{"compound": "Ga4YLi", "space_group": "P-6m2", "system": "neutral v_Li, 36-atom cell, chemical potentials of the pure elements", "method": "LDA", "remark": "doubtful: it includes the strain energy of another functional's geometry", "defect formation enthalpy ΔH_f [eV]": 1.17}
{"compound": "L11 PdPt", "method": "LDA", "remark": "doubtful: it includes the strain energy of another functional's geometry", "E_form [eV atom⁻¹]": 0.01}
{"compound": "AlY3Sc2N6", "space_group": "P2/m", "system": "C_N (next to 2 Sc and 4 Y), on 1 of 12 sublattice sites", "method": "PBE", "remark": "doubtful", "total magnetization of the cell [μB]": 0.401, "largest atomic spin magnetic moment [μB]": 0.106}
{"compound": "chromium", "system": "(001)-oriented film, approx. thickness 10 Å, Ni instead of the outermost Cr", "method": "r²SCAN", "remark": "doubtful", "density of electronic states g(E) within roughly 0.2 eV on either side of the Fermi level [states/eV per atom]": 0.533, "spin polarization near the Fermi level [%]": 25.62, "largest atomic spin magnetic moment [μB]": 2.359}
{"compound": "ordered Sn0.25Ge0.75Se0.5Te0.5", "space_group": "R3m", "system": "neutral v_Se (next to 3 Ge and 3 Sn), 32-atom cell, chemical potentials of the pure elements", "method": "vdW-DF-cx", "remark": "doubtful: it includes the strain energy of another functional's geometry", "defect formation enthalpy ΔH_f [eV]": 2.52}
{"compound": "ordered K0.5Na0.5SbO3", "space_group": "R3", "method": "RPBE", "effective mass of electrons [m_0]": 0.45}
{"compound": "(10-10) manganese bismuth surface", "space_group": "P63/mmc", "system": "thickness t = 7.5 Å", "method": "PBEsol", "remark": "doubtful: it includes the strain energy of another functional's geometry", "E_surf [J m-2]": 0.86}
{"compound": "VNb4TaN6", "space_group": "P-6", "method": "MACE-MPA-0 (machine-learned potential)", "E_form [eV atom⁻¹]": -0.92}
{"compound": "AuYGe", "space_group": "P63mc", "lab value": "a = 4.406, c = 7.301 Å (single crystal, 295 K, single-crystal X-ray diffraction)", "method": "PBEsol", "lattice parameter a [Å]": 4.419, "c lattice constant [Å]": 7.206, "ρ [g/cm³]": 9.771, "average nearest-neighbor distance [Å]": 2.731, "minimum nearest-neighbour distance [Å]": 2.619}
{"compound": "MoTaW2", "space_group": "Ama2", "method": "PET-OMat-S (machine-learned potential)", "E_form [eV atom⁻¹]": 0.08}
{"compound": "Janus SnSSe", "space_group": "P3m1", "system": "2D sheet, 2 monolayers", "lab value": "SnSSe (alloy, P-3m1): band gap 1.59 eV (nanostructure, diffuse reflectance)", "method": "r2SCAN+D3(BJ)", "computed band gap [eV]": 1.11}
{"compound": "ordered Hg0.5Zn0.5Te", "space_group": "R3m", "system": "neutral Te_Zn, 28-atom cell, chemical potentials of the pure elements", "method": "PET-OMAD-S+D3(BJ) (machine-learned potential)", "defect formation enthalpy ΔH_f [eV]": 2.19}
{"compound": "Sn3SSe2", "space_group": "P-3m1", "method": "HSE06", "remark": "doubtful: the k-points may have missed a band edge, or a crossing of bands", "computed minimum direct energy gap [eV]": 0.295}
{"compound": "ordered Sn0.5Ge0.5BrI", "space_group": "P2/m", "method": "rVV10", "lattice parameter a [Å]": 6.674, "unit-cell parameter b [Å]": 4.289, "c lattice constant [Å]": 7.470}
{"compound": "GaAlNP", "space_group": "R3m", "method": "rSCAN", "E_form [eV atom⁻¹]": -0.63}
{"compound": "SnCu2Au", "space_group": "Amm2", "method": "BLYP", "density of electronic states g(E) within roughly 0.4 eV on either side of the Fermi level [states/eV per atom]": 0.299}